Within DFT (PBE), a (010) film of Y3Sc2InN6 (yttrium scandium indium nitride) (~7 Å thick ({110} of the parent tetragonal lattice), outermost Y replaced by Ga) is found to have a calculated band gap E_g of 0.00 eV.

A (10-10) film of Sr2MgH6 (strontium magnesium hydride) (thickness ≈ 9 Å, indices referred to the ordered cell, I substituted for the outermost H) was studied in HSE06@PBE, where its calculated band gap E_g equals 3.02 eV.

The (10-10) facet of lithium hexafluorostannate [P-31m, no. 162] (t_film = 17.5 Å) was studied in hybrid DFT (HSE06), where its calculated band gap E_g equals 7.76 eV.

Ga2BAs3 [Cmc21] was studied in HSE06@PBE, where its calculated band gap E_g equals 1.38 eV.

The (010) surface of Ti2Ni2GeSi [P21/m] (3.7 Å film) was studied in DFT (r2SCAN), where its calculated band gap E_g equals 0.00 eV.

A sheet of GeBi2Te4 [R-3m, no. 166] (2-layer stack) was studied in hybrid DFT (HSE06), where its calculated band gap E_g equals 0.98 eV. When bulk GeBi2Te4 (R-3m) is measured, the optical gap is 0.23 eV (298 K).

Within DFT (r2SCAN), a (11-20) film of AlCu intermetallic (≈8 Å thick, Al → Sn substitution at the outermost Al sites) is found to have a calculated band gap E_g of 0.00 eV.

A sheet of PbSnO2 (lead tin oxide) [P4/nmm, no. 129] (1 layer thick) was studied in DFT-LDA, where its calculated band gap E_g equals 2.64 eV.

A sheet of monoclinic gallium telluride (2-layer stack) was studied in HSE06@PBE, where its calculated band gap E_g equals 1.78 eV. In the lab, GaTe (C2/m) shows a band gap of 1.67 eV (nanostructure, 4 layers, room-temperature photoluminescence peak).

Within HSE06@PBE, the (0 1 0) facet of ordered Mg0.5Zn0.5O [Cm, no. 8] (t_film = 5.0 Å) is found to have a calculated band gap E_g of 3.79 eV. In the lab, Mg0.5Zn0.5O (alloy, P63mc) shows a band gap of 4.5 eV (film).

Within HSE06@PBE, the (11-20) facet of Y3C2Br [P-3m1, no. 164] (t_film = 7.2 Å) is found to have a calculated band gap E_g of 1.09 eV.

Within DFT-LDA, the (1 0 0) facet of TaSiAs [P4/nmm, no. 129] (t_film = 7.0 Å) is found to have a calculated band gap E_g of 0.00 eV.